Crystal	Space group	Case	Theory	Remark	Result	measured
zincblende GaBi	-	-	PBE	-	lattice parameter along the a axis 6.454 Å	-
ordered Sb<sub>2</sub>Te<sub>1.5</sub>S<sub>1.5</sub>	-	ultrathin sheet	LDA	-	ionisation energy 5.20 eV	-
ordered CdS<sub>0.6</sub>Se<sub>0.4</sub> (100)	#119	4.2-Å-thick slab	r2SCAN	-	nearest-neighbor distance averaged over all atoms 2.502 Å; distance between the top and bottom atomic planes of the slab 3.015 Å; minimum interatomic distance 2.463 Å	-
rock-salt TaC	Fm-3m	(001) surface, 6.7 Å film	PBEsol	-	work function Φ 3.59 eV	work function 4.3 eV ((001) face, experiment quoted from Aizawa)
GeIn<sub>2</sub>Te<sub>4</sub>	#166	ultrathin sheet, 1-layer	LDA	-	work function Φ 5.37 eV	-
ZrTiSn<sub>2</sub>S<sub>8</sub>	#156	Ga on the Sn site (site 2 of 2), 1 in every 6 substituted	PBE+D3(BJ)	doubtful: the moment doesn't fit the electron count, so bands are partly filled on this k-mesh	total spin magnetic moment of the cell 0.810 Bohr magnetons; largest atomic spin magnetic moment 0.076 Bohr magnetons	-
alpha′-Ag3In	Pm-3m	-	LDA	-	avg. Fermi velocity v<sub>F</sub> 11.71 10⁵ m/s	-
Fe<sub>2</sub>CoPd (110)	#123	3.8-Å-thick slab	PBE	-	N(E) within ~0.2 eV of E<sub>F</sub> 0.917 states/eV per atom; largest atomic spin magnetic moment 2.924 Bohr magnetons	-
TiAsCl	#156	ultrathin sheet, 1-layer	rev-vdW-DF2	doubtful	electron affinity 4.68 eV	-
2H-MoTe2	P63/mmc	sheet, 4 layers	LDA	-	ionisation energy 5.05 eV	MoTe2 (P63/mmc): ionisation energy 4.9 eV ((0001) face, photoemission)
ordered Ga<sub>0.2</sub>Al<sub>0.8</sub>P	#82	-	HSE06@PBE	-	calculated minimum vertical band gap 2.812 eV	-
Fe<sub>3</sub>Co<sub>2</sub>Ni<sub>3</sub>	#6	-	EAM (force field)	-	isotropic shear modulus μ (Hill approximation) 52.08 GPa; VRH Young's modulus 140.0 GPa; highest zone-center phonon frequency of the computed cell 299.7 cm-1; ΔH<sub>mix</sub> relative to Fe<sub>3</sub>Co<sub>5</sub> (Amm2) and Fe<sub>3</sub>Ni<sub>5</sub> (Amm2) 1.164 meV/atom	-
chalcopyrite ZnGeAs<sub>2</sub>	-	Se on the As site, doped at 1 in 16, biaxially strained by +3% in the (001) plane	PBEsol	doubtful	substitutional energy 0.06 eV	-
Zn<sub>2</sub>SO (110)	#123	9.5-Å-thick slab	MACE-MPA-0 (machine-learned potential)	-	surface energy γ -0.21 J/m2	-
zinc-blende CdTe	F-43m	(110) surface, 11.7 Å film	PET-OMat-S+D3(BJ) (machine-learned potential)	-	surface energy γ 0.36 J/m2	-
Mg<sub>3</sub>Br<sub>5</sub>Cl	-	ultrathin sheet	PBEsol	-	formation enthalpy -1.70 eV atom⁻¹	-
GaAl<sub>2</sub>N<sub>3</sub>	#156	neutral N vacancy defect (site 4 of 6), 48-atom supercell	PBE	doubtful	total spin magnetic moment of the cell 0.250 Bohr magnetons; largest atomic spin magnetic moment 0.015 Bohr magnetons	-
CuPt-ordered Ga<sub>0.5</sub>Al<sub>0.5</sub>As	-	-	PBEsol	-	V/N 22.8 Å^3/atom	-
ordered Hf<sub>0.5</sub>Ti<sub>0.5</sub>Te<sub>2</sub>	-	ultrathin sheet	rev-vdW-DF2	-	calculated electronic gap between occupied and empty levels 0.000 eV	-
corundum-type In2O3	R-3c	(0001) surface, 9.8 Å film	r2SCAN	-	ionisation energy 6.70 eV	In2O3 (Ia-3): ionisation energy 8.15 eV
ordered CdS<sub>0.5</sub>Se<sub>0.5</sub>	#156	As on the Se site, 11.1% As doping, -2.4% biaxial strain in the (0001) plane	r²SCAN0	-	calculated electronic gap between occupied and empty levels 1.346 eV; total spin magnetic moment of the cell 1 Bohr magnetons; largest atomic spin magnetic moment 0.280 Bohr magnetons	-
TiAs (11-20)	#194	5.5-Å-thick slab	PBE	-	surface energy γ 1.38 J/m2	-
WSSe	-	neutral W vacancy defect in a sheet, 36-atom host supercell, chemical potentials taken from the elemental phases	MACE-MPA-0+D3(BJ) (machine-learned potential)	-	energy of formation 3.37 eV	-
ZrGeO<sub>4</sub> (010)	#65	13.4-Å-thick slab	PBE	doubtful: it includes the strain energy of another functional's geometry	surface energy γ 0.90 J/m2	-